First-principles data

| compound | symmetry | theory | mean atomic volume [Å³ per atom] | observed |
|---|---|---|---|---|
| indium(I) bromide | Cmcm | DFT-r2SCAN | 32.5 | volume = 32.67 Å³/atom (diffraction) |
| As₄BrO₆Tl | P6/mmm | rev-vdW-DF2 | 18.5 | - |
| γ-gallium selenide | - | r2SCAN+rVV10 | 24.5 | GaSe (P63/mmc): volume = 24.13 Å³/atom (diffraction) |
| KZnScTe3 | Cmcm | DFT-r2SCAN | 31.4 | - |
| LiNi₂Ti | Fm3̄m | DFT-PBEsol | 11.8 | - |
| BrHgK | P4/nmm | DFT-HSE06 | 51.4 | - |
| AsKRu | P4/nmm | r2SCAN+rVV10 | 28.1 | - |
| ordered Na₀.₅Li₁.₅PdH₃ | Pmm2 | DFT-r2SCAN | 10.0 | - |
| rock-salt CoO | Fm-3m | r2SCAN+U | 9.7 | volume = 9.68 Å³/atom (diffraction) |
| wolframite-type indium vanadate | P2/c | DFT-r2SCAN | 11.0 | InVO4 (Cmcm): volume = 13.53 Å³/atom (diffraction) |
| CaN₃Zr₂ | Immm | DFT-PBEsol | 12.4 | - |
| SrBe3O4 | P-62c | r2SCAN+rVV10 | 10.1 | volume = 10.21 Å³/atom (diffraction) |
| BiF₆Rb₂Tl | R3 | r2SCAN+rVV10 | 20.6 | - |
| arsenic trifluoride | P2₁2₁2₁ | r2SCAN+rVV10 | 15.6 | - |
| α-MgNa₂Pb | - | DFT-r2SCAN | 28.5 | volume = 28.75 Å³/atom (293 K, diffraction) |
| CaCuTeI | P3m1 | HSE06+D3 | 28.3 | - |
| SeO2 | Ama2 | r2SCAN+rVV10 | 13.9 | SeO2 (P42/mbc): volume = 14.75 Å³/atom (286 K, diffraction) |
| CuGa | P2₁3 | DFT-r2SCAN | 13.6 | - |
| Cl₁₄In₄Li₄Mg₃ | Cmmm | r2SCAN+rVV10 | 22.4 | - |
| AgMgInBr6 | P312 | optB86b-vdW | 28.3 | - |
| BaLi₂Mg₂Si₂ | R3̄m | DFT-r2SCAN | 22.5 | volume = 22.52 Å³/atom (293 K, diffraction) |
| C₂Ca₃Na₁₃P₂ | P4/mmm | DFT-r2SCAN | 32.8 | - |
| B₄CaMg₆Zr | P3m1 | DFT-r2SCAN | 16.9 | - |
| Al₃Dy₂La₁₀Sn | Pm | DFT-r2SCAN | 30.5 | - |